Computed values

MgZn₂WO₆ [R3] was studied in hybrid DFT (HSE06), where its calculated widest gap near the Fermi level equals 4.184 eV and its calculated gap between filled and empty levels equals 4.184 eV.
Within DFT (PBEsol), a neutral Te vacancy (site 2 of 3) in Cd2HgTe3 [P-4m2] (24-atom cell) is found to have a calculated widest gap near the Fermi level of 0.775 eV and a calculated gap between filled and empty levels of 0.775 eV.
Within r2SCAN-L, scheelite-type yttrium orthovanadate is found to have a calculated widest gap near the Fermi level of 2.886 eV and a calculated gap between filled and empty levels of 2.886 eV. When YVO4 (I41/amd) is measured, the band gap is 3.8 eV.
A neutral Br interstitial in Fr2LaAgBr6 [Fm-3m] (40-atom cell) was studied in HISS, where its calculated widest gap near the Fermi level equals 4.167 eV, its net spin moment of the cell equals 1 μB and its largest spin moment on one atom equals 0.638 μB.
Al₁₂GeP₇As₂Sb₂ [P1] (two widely spaced dopants) was studied in hybrid DFT (HSE06), where its calculated widest gap near the Fermi level equals 0.881 eV and its calculated gap between filled and empty levels equals 0.000 eV.
Arsenic replacing sulfur (10-fold site) in Sr₂Sb₂O₂S₃ [C2/m] (1-in-9 replacement) was studied in DFT (r2SCAN), where its calculated widest gap near the Fermi level equals 1.340 eV and its calculated gap between filled and empty levels equals 0.000 eV. Experiment gives undoped Sr2Sb2O2S3 (P21/c) a band gap of 2.44 eV (powder, diffuse reflectance).
A neutral Sb vacancy (5-fold site) in a sheet of BiSb2GaSe6 (20-atom cell) was studied in HSEsol (remark: doubtful), where its calculated widest gap near the Fermi level equals 0.784 eV.
Germanium replacing bismuth (site 2 of 2) in CsRbBi₂S₄ [C2] (Ge doping level: 12.5%) was studied in DFT (PBEsol), where its calculated widest gap near the Fermi level equals 1.684 eV and its calculated gap between filled and empty levels equals 0.000 eV.
Te substituting for As (6-fold site) in Sr2CdAs2 [Cmc21] (1 in 12) was studied in hybrid DFT (HSE06), where its calculated widest gap near the Fermi level equals 1.177 eV and its calculated gap between filled and empty levels equals 0.000 eV.
Within TASK, Zr₃N₄ (zirconium(IV) nitride) [R3̄m] is found to have a calculated widest gap near the Fermi level of 1.773 eV and a calculated gap between filled and empty levels of 1.773 eV. Experiment gives Zr3N4 (cubic (c-Zr3N4), I-43d) a band gap of 1.6 eV.
Within r2SCAN0, indium replacing aluminum in YSc₂AlO₆ [R3] (1-in-4 replacement) is found to have a calculated widest gap near the Fermi level of 7.312 eV and a calculated gap between filled and empty levels of 7.312 eV.
A sheet of Th₂S₂SeH₂ was studied in hybrid DFT (HSE06), where its calculated widest gap near the Fermi level equals 3.684 eV and its calculated gap between filled and empty levels equals 3.684 eV.